Simulation summary

SbBiSe₂Te [R3m, no. 160] | DFT-LDA | bulk modulus B0: 49 GPa; vs experimental value: SbBiSe2Te (alloy, R-3m): bulk modulus 46.5 GPa (high-pressure X-ray diffraction)
ZnSnO3 [C2/m], +0.8% biaxial strain in the (100) plane | DFT (PBE) | V/N: 12.9 Å³/atom
Mo2SSe3 [P3m1], +1% biaxial strain in the (0001) plane | r2SCAN+D3(BJ) | V/N: 20.1 Å³/atom
Ag2SiO3 [Pmmn] | DFT (PBEsol) | density ρ: 6.408 g cm⁻³ | average distance from each atom to its closest neighbor: 1.830 angstrom | cell length a: 2.898 angstrom | unit cell dimension b: 10.71 angstrom | c lattice constant: 4.874 angstrom | average Si-site bond length (3 nearest neighbors): 1.648 angstrom; vs experimental value: Ag2SiO3 (orthorhombic, P212121): density 6070 kg/m³
rhombohedral graphite (C), initialized in form 2 of R3̄m | GFN1-xTB (tight binding) | ΔE (vs. P63/mmc phase): -0.01 meV atom⁻¹
ordered Ta₀.₅Nb₀.₅VO₅ [Pm, no. 6], -2% [010] uniaxial strain | DFT (PBE) | V/N: 13.3 Å³/atom
ordered SnS₁.₅Se₀.₅ [P3m1, no. 156] | MACE-MPA-0+D3(BJ) (machine-learned potential) | V/N: 23.3 Å³/atom
TaLaO₄ [P2/c, no. 13] | HSE06@PBE | theoretical band gap Eg: 5.87 eV
Ag₄TeO₅ [P1̄, no. 2], -1% (010) biaxial strain | DFT (PBEsol) | energy relative to the unstrained structure: 0.953 meV atom⁻¹ | mean biaxial stress (tension positive): -0.886 GPa
TaSe2 [P63/mmc] | PBE+D3(BJ) | mean density of states in a window of roughly ±0.2 eV centred on EF: 0.813 states/eV per atom | shear modulus (VRH average): 26.41 GPa | modulus of elasticity (Hill average): 67.58 GPa | elastic stiffness c11: 160.9 GPa | elastic stiffness c12: 53.56 GPa | elastic stiffness c13: 9.60 GPa
In6NAs5 [P3m1] | SCAN (remark: doubtful: it includes the strain energy of another functional's geometry) | enthalpy of formation: -0.16 eV/atom
ScYBN₃ [C2/m, no. 12] | optB88-vdW | hole conductivity effective mass (directional harmonic mean): 1.312 m₀